Calculated properties

When SnPtSSe3 (space group No. 8) is calculated with r²SCAN+D3(BJ), the lattice parameter along the a axis is 11.71 Å, the unit-cell edge length b is 3.738 Å, the c-axis length is 6.430 Å, the density is 7.008 g/cm3, the mean nearest-neighbor separation is 2.492 Å and the lattice parameter β (conventional cell) is 101.2 degrees.

When scheelite-type SrMoO4 is calculated with DFT (r2SCAN), the lattice parameter along the a axis is 5.420 Å, the c-axis length is 11.98 Å, the density is 4.671 g/cm3, the mean nearest-neighbor separation is 1.912 Å and the average distance from Sr to its 8 nearest neighbors is 2.600 Å. As measured, it has a = 5.383 Å (powder X-ray diffraction) and a density of 4.662 g/cm³ (298 K).

When YTaS4 (space group No. 10) is calculated with HSE06+D3, the lattice parameter along the a axis is 5.921 Å, the unit-cell edge length b is 3.639 Å, the c-axis length is 6.524 Å, the density is 4.704 g/cm3, the mean nearest-neighbor separation is 2.479 Å and the lattice parameter β (conventional cell) is 91.08 degrees.

We ran DFT (r2SCAN) on Cu3AsS4 (space group No. 215) and found that its lattice parameter along the a axis is 5.256 Å, its density is 4.504 g/cm3, its mean nearest-neighbor separation is 2.273 Å and its average distance from S to its 4 nearest neighbors is 2.276 Å. Measurements on Cu3AsS4 (enargite, Pmn21) find a density of 4.5 g/cm³.

When Mg2C (space group No. 225) is calculated with hybrid DFT (HSE06), the lattice parameter along the a axis is 5.411 Å, the density is 2.542 g/cm3, the mean nearest-neighbor separation is 2.343 Å and the average distance from Mg to its 4 nearest neighbors is 2.343 Å. Experimentally, it has a density of 2.503 g/cm³ (cubic).

When YInO3 (space group No. 194) is calculated with DFT (r2SCAN), the lattice parameter along the a axis is 3.642 Å, the c-axis length is 12.35 Å, the density is 5.893 g/cm3, the mean nearest-neighbor separation is 2.150 Å and the average distance from Y to its 6 nearest neighbors is 2.317 Å.

We ran DFT (r2SCAN) on B2 MgY (space group Pm-3m) and found that its lattice parameter along the a axis is 3.815 Å, its density is 3.386 g/cm3, its mean nearest-neighbor separation is 3.304 Å and its average distance from Y to its 8 nearest neighbors is 3.304 Å. In experiments on it, a = 3.797 Å (diffraction).

We ran r²SCAN+rVV10 on a 2D slab of FeCl2 and found that its lattice parameter along the a axis is 3.496 Å, its mean nearest-neighbor separation is 2.452 Å and its geometric thickness (center to center of the outermost atoms) is 2.784 Å.

When a 2D slab of BSe (bilayer, parallel stacking, Se over Se) is calculated with HSE06+D3, the lattice parameter along the a axis is 3.218 Å, the mean nearest-neighbor separation is 1.894 Å, the geometric thickness (center to center of the outermost atoms) is 11.29 Å and the spacing d between monolayer centers in the bilayer is 7.721 Å.

When KAuCl4 (space group C2/c) is calculated with hybrid DFT (HSE06), the lattice parameter along the a axis is 12.49 Å, the unit-cell edge length b is 5.821 Å, the c-axis length is 10.12 Å, the density is 3.501 g/cm3, the mean nearest-neighbor separation is 2.472 Å and the lattice parameter β (conventional cell) is 103.1 degrees. When KAuCl4 (monoclinic, P21/c) is measured, the density is 3.75 g/cm³.

When MgCo2Zn3Si2 (space group No. 156) is calculated with DFT (r2SCAN), the lattice parameter along the a axis is 3.898 Å, the c-axis length is 8.185 Å, the density is 6.082 g/cm3, the mean nearest-neighbor separation is 2.416 Å and the average distance from Si to its 3 nearest neighbors is 2.251 Å.

When a 2D slab of ErHCl (bilayer, one layer rotated by 180°, Cl directly above Cl) is calculated with rVV10, the lattice parameter along the a axis is 3.802 Å, the geometric thickness (center to center of the outermost atoms) is 15.84 Å and the spacing d between monolayer centers in the bilayer is 9.649 Å.

When cubic ZrN is calculated with DFT (r2SCAN), the lattice parameter along the a axis is 4.588 Å, the density is 7.239 g/cm3, the mean nearest-neighbor separation is 2.294 Å and the average distance from N to its 6 nearest neighbors is 2.294 Å. Experimentally, it has a = 4.61 Å (rock salt) and a density of 7.349 g/cm³ (NaCl type, X-ray density).

When Rh3Ir (space group No. 194) is calculated with DFT-PBEsol, the lattice parameter along the a axis is 5.389 Å, the c-axis length is 4.352 Å, the density is 15.20 g/cm3, the mean nearest-neighbor separation is 2.674 Å and the average distance from Ir to its 12 nearest neighbors is 2.684 Å.

When Ta3Al (space group Cmcm) is calculated with DFT (r2SCAN), the lattice parameter along the a axis is 6.220 Å, the unit-cell edge length b is 9.570 Å, the c-axis length is 4.670 Å, the density is 13.62 g/cm3, the mean nearest-neighbor separation is 2.784 Å and the average distance from Al to its 12 nearest neighbors is 2.920 Å.

We ran DFT-PBEsol on NbRuCoAl (space group F-43m) and found that its lattice parameter along the a axis is 6.024 Å, its density is 8.504 g/cm3, its mean nearest-neighbor separation is 2.609 Å and its average distance from Nb to its 8 nearest neighbors is 2.609 Å.

When a 2D slab of Po2Bi2S (bilayer, one layer rotated by 180°, Po directly above Po) is calculated with HSE06+D3, the lattice parameter along the a axis is 4.282 Å, the mean nearest-neighbor separation is 3.039 Å, the geometric thickness (center to center of the outermost atoms) is 18.17 Å and the spacing d between monolayer centers in the bilayer is 11.05 Å.

When SiGe3C (space group Imm2) is calculated with DFT (r2SCAN), the lattice parameter along the a axis is 3.656 Å, the unit-cell edge length b is 18.61 Å, the c-axis length is 5.132 Å, the density is 4.907 g/cm3, the mean nearest-neighbor separation is 2.139 Å and the average distance from Si to its 4 nearest neighbors is 2.332 Å.

We ran hybrid DFT (HSE06) on TlAgSe (space group No. 129) and found that its lattice parameter along the a axis is 4.378 Å, its c-axis length is 8.290 Å, its density is 8.178 g/cm3, its mean nearest-neighbor separation is 2.946 Å and its average distance from Se to its 4 nearest neighbors is 2.783 Å. Experimentally, TlAgSe (TiNiSi type, Pnma) has a density of 8.93 g/cm³ (X-ray diffraction).

When Ta2Pd (space group I4/mcm) is calculated with DFT (r2SCAN), the lattice parameter along the a axis is 6.398 Å, the c-axis length is 5.084 Å, the density is 14.95 g/cm3, the mean nearest-neighbor separation is 2.672 Å and the average distance from Ta to its 15 nearest neighbors is 3.097 Å.

We ran DFT (r2SCAN) on ZrNi2Si2 (space group No. 139) and found that its lattice parameter along the a axis is 3.753 Å, its c-axis length is 9.634 Å, its density is 6.482 g/cm3, its mean nearest-neighbor separation is 2.381 Å and its average distance from Si to its 5 nearest neighbors is 2.267 Å. In experiments on ZrNi2Si2 (I4/mmm), a = 3.75, c = 9.68 Å (diffraction).

We ran DFT (r2SCAN) on Hf6FeSe2 (space group P-62m) and found that its lattice parameter along the a axis is 7.479 Å, its c-axis length is 3.459 Å, its density is 12.73 g/cm3, its mean nearest-neighbor separation is 2.703 Å and its average distance from Hf to its 2 nearest neighbors is 2.685 Å.

We ran DFT (r2SCAN) on AuAg (space group No. 166) and found that its lattice parameter along the a axis is 2.897 Å, its c-axis length is 14.36 Å, its density is 14.55 g/cm3, its mean nearest-neighbor separation is 2.897 Å and its average distance from Au to its 12 nearest neighbors is 2.908 Å.

We ran DFT-PBEsol on Nb2RuCo3 (space group No. 166) and found that its lattice parameter along the a axis is 4.740 Å, its c-axis length is 11.97 Å, its density is 9.914 g/cm3, its mean nearest-neighbor separation is 2.517 Å and its average distance from Co to its 6 nearest neighbors is 2.387 Å.